Calculated properties

Calculations on Ga1 N2 Y1 [P3m1] ((11$\bar{2}$0)-plane biaxial strain: -0.75%) with PBEsol yield a bulk modulus of 133 GPa.
As measured, ScCuO2 (R-3m) has an optical gap of 3.88 eV (3-layer polytype, powder, UV-vis absorption spectra). With PBEsol, we obtain for 3R-ScCuO$_{2}$ a calculated band gap of 2.17 eV.
Calculations on Ag1 Ca1 F1 Te1 [P4/nmm] with PET-OMAD-S (machine-learned potential) (remark: without LO-TO splitting) yield a highest zone-center phonon of 262 cm⁻¹.
Calculations on F3 I1 Na4 [Pm$\bar{3}$m] with LDA (remark: doubtful: the cell and its end members may not have kept one structure) yield an energy of mixing from NaI and NaF in the Fm-3m structure of 388.8 meV/atom.
Experimentally, GaAs (F-43m) has a volume of 22.59 Å³/atom (diffraction). With PBE, we obtain for gallium arsenide a volume of 24.0 Å³ per atom.
With PBEsol, we obtain for Ag3 B2 La1 [P6/mmm] a lowest optical phonon at the zone centre (negative if imaginary) of 86.43 cm⁻¹.
Experiment gives Ge2 Ni2 Sr1 (I4/mmm) a band gap of 0 eV (ThCr2Si2 type, a metal, no gap). Calculations on Ge2 Ni2 Sr1 [I4/mmm] with PBEsol yield a calculated band gap of 0.00 eV.
With PBEsol, we obtain for Pt1 Ru1 W2 [Pmm2] a volume of 14.8 Å³ per atom.
Calculations on Ca3 N1 Sn1 [Pm$\bar{3}$m] with PBEsol yield a density of states within about 0.2 eV of the Fermi level of 0.725 states/eV per atom, a Drude plasma energy (mean over directions) of 2.979 eV and a resistivity times mean free path, ρλ (mean over directions) of 18.57 10⁻¹⁶ Ω m².
As measured, Ca1 Pd5 (P6/mmm) has a volume of 16.15 Å³/atom (diffraction). With WC, we obtain for Ca1 Pd5 [P6/mmm] a volume of 17.7 Å³ per atom.
With PBEsol, we obtain for Ga1 N3 Sc2 [I4/mmm] a volume of 10.7 Å³ per atom.
In experiments on AlB2 (P6/mmm), the Young's modulus is 500 GPa (platelet). Calculations on aluminum diboride [P6/mmm] with PBEsol yield a density of states within about 0.4 eV of the Fermi level of 0.123 states/eV per atom, a shear modulus (Hill average) of 125.5 GPa, a Young's modulus (Hill average) of 308.5 GPa, an elastic constant C11 of 567.0 GPa, an elastic constant C12 of 98.07 GPa and an elastic constant C13 of 5.25 GPa.
Calculations on full-Heusler HfNi$_{2}$Sn [Fm$\bar{3}$m] with LDA yield a density of states within about 0.2 eV of the Fermi level of 0.506 states/eV per atom and a mean Fermi velocity of 4.155 10⁵ m/s.
With LDA, we obtain for B1 strontium sulfide (+3.6% (001) biaxial strain, out-of-plane dimension fixed) a hole mass (harmonic mean over directions) of 0.508 m_e, an energy relative to the unstrained cell of 27.47 meV/atom and a mean in-plane stress, positive in tension of 4.428 GPa.
Measurements on GeO2 (rutile, P42/mnm) at ambient pressure find a bulk modulus of 265 GPa. With PET-OMAD-S (machine-learned potential), we obtain for rutile germanium dioxide (at 12 GPa) a bulk modulus of 284 GPa.
When unstrained Sb (R-3m) is measured, the highest zone-centre phonon is 150.8 cm⁻¹ (single crystal, 290 K, femtosecond pump-probe reflectivity). With PBEsol, we obtain for rhombohedral antimony ((0001)-plane biaxial strain: -1%) (remark: without LO-TO splitting) a highest zone-center phonon of 136 cm⁻¹.
Calculations on Mo3Ag [P4/mmm] with LDA yield a density of states within about 0.2 eV of the Fermi level of 0.783 states/eV per atom and a mean Fermi velocity of 5.512 10⁵ m/s.
Calculations on KNa3Mg4Sb4 [I4mm] with LAK (remark: doubtful: it includes the strain energy of another functional's geometry) yield an energy of mixing from NaMgSb and KMgSb in the P4/nmm structure of 12.48 meV/atom.
With PBEsol, we obtain for Ge1 Si3 [P$\bar{4}$m2] ((001)-plane biaxial strain: -2.4%) a volume of 20.0 Å³ per atom.
Calculations on Al1 B1 N2 [R3m] ([0001] axis strained uniaxially by -0.5%) with PBEsol yield a lattice constant a of 2.849 Å, a lattice constant c of 13.94 Å, a density of 3.344 g/cm³, a mean distance to the nearest neighbour of 1.640 Å, a shortest distance from Al to its first shell of neighbours of 1.803 Å and a longest distance from Al to its first shell of neighbours of 1.873 Å.
With PET-OMat-S (machine-learned potential), we obtain for Pt1 Si1 W1 [F$\bar{4}$3m] a volume of 17.5 Å³ per atom.
Calculations on Zn2STe [R3m] with GLLB-SC yield a calculated smallest direct gap of 0.874 eV.
With PET-OMAD-S (machine-learned potential), we obtain for defect chalcopyrite cadmium indium selenide a bulk modulus of 28 GPa.
With PBEsol, we obtain for chalcopyrite copper gallium diselenide [I$\bar{4}$2d] a shear modulus (Hill average) of 30.73 GPa, a Young's modulus (Hill average) of 80.51 GPa, an elastic constant C11 of 96.43 GPa, an elastic constant C12 of 57.97 GPa, an elastic constant C13 of 57.87 GPa and an elastic constant C33 of 95.61 GPa.
Calculations on Ag2 Au1 Sn1 [P3m1] with r2SCAN yield a resistivity times mean free path, ρλ (along c) of 13.04 10⁻¹⁶ Ω m².
Calculations on alpha-MoB2 [P6/mmm] (at 5 GPa) with PET-OMAD-S (machine-learned potential) yield a lowest optical phonon at the zone centre (negative if imaginary) of 318.5 cm⁻¹.
With LDA, we obtain for niobium phosphide [I4$_{1}$md] (at 3 GPa) a volume of 15.1 Å³ per atom.
With PET-MAD-S 1.6 (machine-learned potential), we obtain for Al4 As1 P3 [R3m] an elastic constant C44 of 39.98 GPa, a Poisson's ratio (Hill average) of 0.253, a Vickers hardness (empirical estimate) of 6.853 GPa, a longitudinal speed of sound in a polycrystal of 7.109 km/s, a transverse speed of sound in a polycrystal of 4.090 km/s and an elastic Debye temperature of 489.4 K.
With PET-MAD-S 1.6 (machine-learned potential), we obtain for trigonal yttrium oxyfluoride a mean lattice thermal conductivity at 300 K of 6.657 W/(m K), a lattice thermal conductivity across the c axis at 300 K of 7.479 W/(m K), a lattice thermal conductivity along the c axis at 300 K of 5.012 W/(m K) and a mean lattice thermal conductivity at 300 K with a single isotope of each element of 6.657 W/(m K).
With PBEsol, we obtain for FeSi-type osmium monosilicide a Poisson's ratio (Hill average) of 0.339.
Experiment gives SiO2 (Cc) at ambient pressure a volume of 14.74 Å³/atom (diffraction). With Vashishta (force field), we obtain for silica [Cc] (at 9 GPa) a volume of 11.4 Å³ per atom.
Calculations on magnesium oxide ([001]–[110] shear strain: +4.5%) with PBE+D4 yield an energy relative to the unstrained cell of 8.739 meV/atom and a shear stress of 6.632 GPa.